Simulation summary

MnCu3 (Pm-3m) was studied in DFT (r2SCAN), where its crystallographic density D_x equals 8.23 g/cm^3, its formation energy with respect to competing phases equals 51 meV per atom, its atomization energy per atom equals 3.72 eV atom⁻¹ and its Fermi-level density of states equals 0.45 per eV per atom.
the chromium rhodium sulfide Cr3Rh3S8 (P-1) was studied in DFT (r2SCAN), where its maximum magnetic moment on an individual atom equals 2.93 μ_B, its J_s equals 0.00 T, its absolute DOS spin polarization at E_F equals 0.00 % and its ferromagnetic stabilization energy relative to the lowest competing magnetic order equals -8 meV per magnetic atom.
In the lab, Ni3B (Pnma) shows a volume of 9.48 Å³/atom (293 K, diffraction). the nickel boride Ni3B (Pnma) was studied in the RPA on the volume (on r²SCAN's orbitals), where its RPA equilibrium volume equals 9.45 Å³/atom.
Within r²SCAN+rVV10, the rubidium tin arsenide RbSn3As3 (Pnma) is found to have an enthalpy of formation of -0.3 eV atom⁻¹.
Y2Ni4GeP3 (P4mm) was studied in DFT (r2SCAN), where its crystallographic density D_x equals 6.67 g/cm^3, its formation energy with respect to competing phases equals 20 meV per atom, its atomization energy per atom equals 5.09 eV atom⁻¹ and its Fermi-level density of states equals 0.35 per eV per atom.
the cobalt gallium germanide Co4Ga3Ge (Im-3m) was studied in DFT (r2SCAN) (remark: the magnetic order is undecided), where its magnetic moment equals 0.0 μB per atom.
Within DFT (r2SCAN), eta-Mo3Co3C is found to have a magnetic moment of 0.8 μB per atom.
rutile-type WO2 was studied in DFT (r2SCAN), where its shear modulus equals 162 GPa and its Young's modulus equals 416 GPa.
Within r²SCAN+U+rVV10, MgMn2I6 (P-31m) is found to have a maximum magnetic moment on an individual atom of 4.62 μ_B, a J_s of 0.00 T and a ferromagnetic stabilization energy relative to the lowest competing magnetic order of -1 meV per magnetic atom.
Within DFT (r2SCAN), Sr2Ni3Si2 (Pmma) is found to have a magnetic moment of 0.0 μB per atom.
Within AMSET (on r²SCAN's bands), Ba3Si2As4 (C2/c) is found to have an electron mobility (μ_e) of the cell's absorber of 31.0 cm²/Vs and a μ_h in the photovoltaic cell of 3.9 cm²/Vs.
NaAl(SO4)2 (C2/m) was studied in r²SCAN+rVV10, where its shear modulus equals 43 GPa and its Young's modulus equals 104 GPa.
PtVO4 (Cmmm) was studied in hybrid DFT (HSE06), where its computed lowest direct bandgap equals 1.34 eV.
the zirconium tin boride Zr5Sn3B (P63/mcm) was studied in r²SCAN+rVV10, where its crystallographic density D_x equals 7.48 g/cm^3, its formation energy with respect to competing phases equals -32 meV per atom, its atomization energy per atom equals 5.96 eV atom⁻¹ and its Fermi-level density of states equals 0.56 per eV per atom.
BiGeTe3 (P-31m) was studied in r²SCAN+D4, where its computed lowest direct bandgap equals 0.61 eV.
Within DFT (r2SCAN), the (0001) facet of C14 WFe2 is found to have a surface energy per unit area of 3.0 J/m^2.
Cu2SiTe3 (Cc) was studied in HSE06, with r²SCAN's spin-orbit correction, where its computed absorber band gap in the cell equals 0.72 eV.
the magnesium manganese fluoride Mg2MnF6 (P42/mnm) was studied in the RPA on the spins' coupling (on r²SCAN+U's orbitals) (remark: too small to rank the orders), where its E_AFM − E_FM (RPA) equals 0.0 meV per magnetic atom.
HfMnAl intermetallic (Imma) was studied in DFT (r2SCAN), where its shear modulus equals 87 GPa and its Young's modulus equals 207 GPa.
As measured, CoO (Fm-3m) has a volume of 9.71 Å³/atom (diffraction). Within r²SCAN+U+rVV10, wurtzite CoO (P63mc) is found to have a volume per atom of 12 Å³/atom.
Within diffusion Monte Carlo on cohesion (with LDA's fixed nodes, against r²SCAN), Mg4SiS6 (Cc) is found to have a DMC correction to the cohesive energy of -0.03 eV atom⁻¹.
Within the RPA on formation and cohesion (on r²SCAN's orbitals), the yttrium cadmium nitride Y3CdN (Imma) is found to have a RPA atomization energy per atom of 4.68 eV atom⁻¹ and an ACFDT-RPA formation energy of -0.961 eV atom⁻¹.
Sr(SCN)2 (C2/c) was studied in hybrid DFT (HSE06), where its computed energy band gap equals 5.0 eV.
Within r²SCAN+rVV10, the (0001) facet of cesium dysprosium oxide CsDyO2 (P63/mmc) (remark: 4f levels left out) is found to have a valence band maximum below the vacuum level of 2.2 eV.